1. Li<sub>4</sub>Zn<sub>2</sub>PbSn intermetallic (space group No. 166): SevenNet-l3i5 (machine-learned potential) formation energy -0.24 eV/atom
2. Gd<sub>2</sub>O<sub>3</sub> (gadolinium sesquioxide) (space group No. 115): DFT-PBEsol largest spin moment on one atom 6.754 μB
3. GaAl<sub>5</sub>P<sub>3</sub>As<sub>3</sub> (space group No. 156), -1% biaxial strain in the (0001) plane: DFT-r2SCAN volume 21.3 Å³/atom
4. SrGdO<sub>2</sub>Br (space group No. 63): PBE+U volume 22.6 Å³/atom
5. trigonal Se (space group P3221): PBE+D3(BJ) volume 24.4 Å³/atom; vs measured: volume 26.10 Å³/atom (diffraction)
6. Li<sub>2</sub>SbNbO<sub>6</sub> (space group No. 83): DFT-PBEsol lowest optical phonon at the zone centre (negative if imaginary) -170.7 cm⁻¹
7. scandium gallium aluminum oxide ScGa<sub>2</sub>AlO<sub>6</sub> (space group No. 8), +1.5% biaxial strain in the (100) plane: DFT-PBE longest distance from Ga to its first shell of neighbours 1.985 Å, strain normal to the (100) plane -0.901 %
8. zinc-blende ZnO: PBE0@PBE calculated smallest direct gap 3.213 eV; vs measured: band gap 3.27 eV (zinc blende)
9. ScGa4Al3N8 (space group Pm): DFT-r2SCAN mean electron effective mass 0.26 m_e
10. magnesium cadmium zinc oxide Mg<sub>2</sub>CdZnO<sub>4</sub> (space group No. 123): MACE-MPA-0 (machine-learned potential) lowest optical phonon at the zone centre (negative if imaginary) 100.4 cm⁻¹
11. GaAlNSb (space group No. 156): DFT-PBEsol formation energy 0.03 eV/atom
12. niobium vanadium nitride Nb<sub>2</sub>VN<sub>3</sub> (space group No. 12): LAK density of states within about 0.4 eV of the Fermi level 0.240 states/eV per atom
13. WS<sub>3</sub> (tungsten(VI) sulfide) (space group No. 130): vdW-DF-C09 (remark: doubtful: it includes the strain energy of another functional's geometry) formation energy -0.57 eV/atom
14. L12 Ni3Ge (space group Pm-3m): CHGNet 0.3.0 (machine-learned potential) shear modulus (Hill average) 33.57 GPa, Young's modulus (Hill average) 94.92 GPa, elastic constant C11 210.4 GPa, elastic constant C12 169.8 GPa, elastic constant C44 46.98 GPa, Poisson's ratio (Hill average) 0.414; vs measured: C11 263 GPa (single crystal), C12 143 GPa (single crystal), C44 103 GPa (single crystal)
15. holmium hafnium iron phosphide Ho<sub>6</sub>Hf<sub>3</sub>Fe<sub>4</sub>P (space group No. 194): DFT-PBE formation energy -0.12 eV/atom
16. HfWO4 (space group P4/mmm), +2% biaxial strain in the (110) plane: RPBE volume 10.9 Å³/atom
17. indium aluminum nitride In<sub>2</sub>AlN<sub>3</sub> (space group No. 36): DFT-PBE calculated smallest direct gap 0.980 eV
18. cobalt nickel silicide Co<sub>2</sub>Ni<sub>3</sub>Si<sub>10</sub> (space group No. 12): DFT-PBE volume 13.0 Å³/atom
19. CaMg<sub>2</sub>PBi (space group No. 156), +2.4% biaxial strain in the (11-20) plane: WC (remark: doubtful) mean electron effective mass 0.11 m_e
20. sodium samarium sulfide NaSmS<sub>2</sub> (space group No. 166): DFT-PBE density of states within about 0.2 eV of the Fermi level 1.692 states/eV per atom, mean Fermi velocity 0.622 10⁵ m/s, spin polarisation near the Fermi level 100 %, largest spin moment on one atom 5.245 μB
21. ordered Cs<sub>0.5</sub>Rb<sub>0.5</sub>Cl (space group No. 166): RPBE volume 45.0 Å³/atom
22. high-temperature clinoenstatite (magnesium metasilicate): DFT-r2SCAN (remark: doubtful) hole mass (harmonic mean over directions) 2.857 m_e
23. TiSiC2 (space group P3m1), -1% biaxial strain in the (0001) plane: DFT-PBE lattice constant a 3.217 Å, lattice constant c 5.214 Å, density 3.554 g/cm³, mean distance to the nearest neighbour 1.922 Å, shortest distance from C to its first shell of neighbours 1.891 Å, longest distance from C to its first shell of neighbours 2.122 Å
24. CrN (chromium(III) nitride) (space group No. 187): SevenNet-l3i5 (machine-learned potential) lowest optical phonon at the zone centre (negative if imaginary) 349.4 cm⁻¹